Calculations on orthorhombic Li2Si2O5 [No. 39] with HSE06 yield a computed electronic band gap of 7.16 eV. With HSE06, we obtain for rhombohedral CaY4ReIr2AlH24 [No. 160] a computed electronic band gap of 2.28 eV. With DD-r²SCANH with spin-orbit coupling, we obtain for orthorhombic ZnGa2GeN4 [No. 26] a computed electronic band gap of 3.56 eV. As measured, ZnGa2GeN4 (alloy, P63mc) has a band gap of 3.02 eV. Calculations on Cu12Ti5O16 [I23] with HSE06 yield a computed electronic band gap of 3.36 eV. With r²SCANh, we obtain for cubic GeTe [Fm-3m] a computed electronic band gap of 0.40 eV. In the lab, GeTe (R3m) shows an optical gap of 0.8 eV (crystalline, approximate absorption edge, probably Burstein-shifted above the true gap). With DD-r²SCANH with spin-orbit coupling, we obtain for W2TeSe3 [P3m1] a computed electronic band gap of 1.18 eV. Calculations on tetragonal Ga8Sn3Te17 [No. 75] with DD-RSH-CAM with spin-orbit coupling yield a computed electronic band gap of 1.34 eV. With HSE06, we obtain for Sr3Ru2Sb4O18 [P-31m] a computed electronic band gap of 2.48 eV. Calculations on orthorhombic InSI [No. 62] with r²SCAN+rVV10 yield a computed electronic band gap of 1.60 eV. Calculations on orthorhombic K4Ga3AlO8 [No. 29] with HSE06 yield a computed electronic band gap of 5.17 eV. With HSE06, we obtain for thortveitite-type Mg2As2O7 a computed electronic band gap of 5.58 eV. With HSEsol, we obtain for cubic Mg3BeS4 [No. 215] a computed electronic band gap of 4.55 eV. With HSE06, we obtain for rhombohedral InAlAs2 [No. 160] a computed electronic band gap of 1.39 eV. With an optimally tuned hybrid with spin-orbit coupling, we obtain for monoclinic Li3PbBi3ZnCl16 [No. 3] a computed electronic band gap of 4.28 eV. With HSE06, we obtain for tetragonal BaPdF4 [No. 131] a computed electronic band gap of 2.84 eV. With r²SCAN+rVV10, we obtain for monoclinic CoWTe4 [No. 11] a computed electronic band gap of 0.00 eV.